Band gap, by material and method

perovskite LaZrO2N: calculated: GW (G0W0 from r2SCAN) 3.07 eV; r2SCAN+rVV10 2.03 eV; HSE06 2.84 eV; DD-RSH-CAM with spin-orbit coupling 3.18 eV; r2SCAN 2.06 eV; G0W0 with spin-orbit coupling 3.05 eV; PBE 1.72 eV | experiment: 2.8 eV
Ce2IrIn8 (P4/mmm): calculated: r2SCAN 0.00 eV; PBE 0.00 eV | experiment: 0 eV (a metal, no gap)
Nb2CS MAX phase (P63/mmc): calculated: PBE+rVV10L 0.00 eV; PBEsol 0.00 eV; LDA 0.00 eV; r2SCAN 0.00 eV; PBE 0.00 eV; rSCAN 0.00 eV; r2SCAN+rVV10 0.00 eV; optB86b-vdW 0.00 eV | experiment: 0 eV (a metal, no gap)
SrSe (Fm-3m): calculated: PBE+D3(BJ) 2.07 eV; HSE06@PBE 3.01 eV; LDA 1.88 eV; GW (G0W0 from PBE) 3.38 eV; PBEsol 1.97 eV; r2SCAN 2.69 eV | experiment: 3.73 eV (optical gap, NaCl type, 300 K, absorption edge); 3.81 eV (single crystal, optical spectra); 3.81 eV (NaCl structure, 2 K, indirect, X-Gamma)
ScPdGe (P-62m): calculated: r2SCAN+rVV10 0.00 eV; r2SCAN 0.00 eV; HSE03 0.00 eV; HSE06 0.00 eV; PBE 0.00 eV; AM05 0.00 eV; PBEsol 0.00 eV; MS-PBEl 0.00 eV | experiment: 0 eV (a metal, no gap)
Ba2ThS6 (P42/nmc): calculated: PBE 1.27 eV; HSE06 2.28 eV; GW (G0W0 from r2SCAN) 2.94 eV; r2SCAN+rVV10 1.51 eV; r2SCAN-L 1.53 eV; PBEsol 1.12 eV; r2SCAN 1.58 eV; r2SCAN+SOC 1.61 eV | experiment: 2.46 eV (optical measurement)
triclinic WO3: calculated: PBEsol 1.39 eV; GW (G0W0 from r2SCAN) 3.21 eV; r2SCAN 2.11 eV; DD-RSH-CAM with spin-orbit coupling 3.93 eV; HSE06 2.99 eV; LDA 1.26 eV; GW (G0W0 from HSE06) 3.50 eV; r2SCAN+U 2.24 eV | experiment: 2.6 eV (δ (triclinic), before transition to ε phase near -40 C); 2.75 eV (triclinic delta); 2.59 eV (triclinic, powder, UV-Vis diffuse reflectance)
Hf3Ge2 (P4/mbm): calculated: MS2 0.00 eV; PBE 0.00 eV; HSE06 0.00 eV; r2SCAN 0.00 eV; LDA 0.00 eV; PBEsol 0.00 eV; MS1 0.00 eV; optB88-vdW 0.00 eV | experiment: 0 eV (metallic, no gap)
α-Cs3Sb2Cl9 (P-3m1): calculated: LDA 1.95 eV; PBEsol 2.17 eV; r2SCAN+rVV10 2.44 eV; G0W0 with spin-orbit coupling 3.64 eV; PBE 2.40 eV; HSE06 2.90 eV; MS-PBEl 2.60 eV; r2SCAN 2.52 eV | experiment: 2.96 eV (optical gap, powder, absorption edge)
CsIO3 (R3m): calculated: r2SCAN with spin-orbit coupling, on the r2SCAN structure 3.31 eV; PBEsol 2.76 eV; GW (G0W0 from PBE) 5.03 eV; HSE06 4.30 eV; mBJ 3.96 eV; vdW-DF2 2.93 eV; LDA 2.47 eV; PBE 3.18 eV | experiment: 4.2 eV (powder)
MgZn2-type UNi2: calculated: PBEsol 0.00 eV; PBE 0.00 eV; r2SCAN 0.00 eV | experiment: 0 eV (hexagonal Laves, a metal, no gap)
Bi12TiO20 (I23): calculated: r2SCAN+rVV10 2.75 eV; PBE0 4.33 eV; optB88-vdW 2.33 eV; HSE06 3.53 eV; GW (G0W0 from PBEsol) 3.21 eV; r2SCAN 2.86 eV; PBE 2.43 eV; GW (G0W0 from r2SCAN) 3.72 eV | experiment: 3.1 eV (sillenite, single crystal); 2.9 eV (optical gap, sillenite, approximate absorption edge)
K2ZnSe2 (Ibam): calculated: r2SCAN+D4 2.73 eV; r2SCAN 2.79 eV; DD-RSH-CAM 4.10 eV; PBEsol 2.19 eV; vdW-DF2 1.85 eV; QSGW with the vertex 4.39 eV; AM05 2.25 eV; HSE06 3.21 eV | experiment: 3.4 eV (powder, diffuse reflectance)
double perovskite Ba2YTaO6 (Fm-3m): calculated: PBE 3.43 eV; r2SCAN+D3 4.02 eV; HSE06 4.98 eV; PBE0 5.75 eV; PBEsol 3.41 eV; GW (G0W0 from PBEsol) 4.90 eV; r2SCAN 4.00 eV; LDA 3.36 eV | experiment: 4.6 eV (powder, diffuse reflectance)
hexagonal MoP: calculated: GW (G0W0 from PBEsol) 0.00 eV; PBE+rVV10L 0.00 eV; HSE06 0.00 eV; PBE 0.00 eV; r2SCAN 0.00 eV; LDA 0.00 eV; TPSS 0.00 eV; revPBE+SOC 0.00 eV | experiment: 0 eV (a metal, no gap)
AgScO2 (R-3m): calculated: an optimally tuned hybrid with spin-orbit coupling 3.89 eV; mBJ 2.97 eV; HSE06 0.00 eV; PBE 1.41 eV; LDA 1.31 eV; r2SCAN 1.76 eV; AM05+U 0.00 eV; PBEsol 0.00 eV | experiment: 3.8 eV (optical gap, powder, diffuse reflectance)